Simulation summary

Hf2TiSiO8 (Cmm2) was studied in HSE06, where its computed Eg (direct) equals 3.763 eV.

Ag₂SnS₂Te (No. 44) was studied in SCAN, where its computed Eg (direct) equals 0.218 eV.

In experiments on unstrained CdS (F-43m), the band gap is 2.5 eV. cubic CdS (No. 216) (-2% strain applied along the [001] axis) was studied in HISS, where its computed Eg (direct) equals 2.521 eV.

Experimentally, ZnO (wurtzite, P63mc) has a band gap of 3.37 eV (bulk). Within r2SCAN, ZnO (I4/m) is found to have a computed Eg (direct) of 1.515 eV.

MgHg₂Zn₂Se₅ (No. 119) was studied in DD-r2SCANH, where its computed Eg (direct) equals 1.276 eV.

Experimentally, Zn0.75Mg0.25S (alloy, P63mc) has a band gap of 3.95 eV (film, 300 K, optical transmission). Within evGW0@r2SCAN, MgZn₃S₄ (No. 156) is found to have a computed Eg (direct) of 4.038 eV.

Within HSE06, CdPbSnSe₃ (No. 156) is found to have a computed Eg (direct) of 0.639 eV.

InGaAsP (No. 115) was studied in r2SCAN, where its computed Eg (direct) equals 0.828 eV.

Measurements on unstrained ZnS (β, F-43m) find a band gap of 3.54 eV (300 K). Within GW (G0W0@r2SCAN), 15R-ZnS (+1.2% strain applied along the [11-20] axis) is found to have a computed Eg (direct) of 3.542 eV.

Within WC, ScGaN2 (Pmmn) is found to have a computed Eg (direct) of 1.433 eV.

Mg₂OS (No. 8) was studied in r2SCAN+D3(BJ)-ATM, where its computed Eg (direct) equals 2.973 eV.

Ba₂Sr₂AsSbBr₂ (No. 10) was studied in DD-RSH-CAM, where its computed Eg (direct) equals 1.992 eV.

spinel CdAl₂O₄ ([110]–[001] shear strain: +1.5%) was studied in r2SCAN, where its computed Eg (direct) equals 3.350 eV.

Na₂ScSbTe₄ (No. 10) was studied in DD-r2SCANH, where its computed Eg (direct) equals 1.718 eV.

Within HSE06, RbMgAs (No. 129) is found to have a computed Eg (direct) of 1.868 eV.

Within HSE06, rucklidgeite (PbBi₂Te₄) is found to have a computed Eg (direct) of 0.987 eV.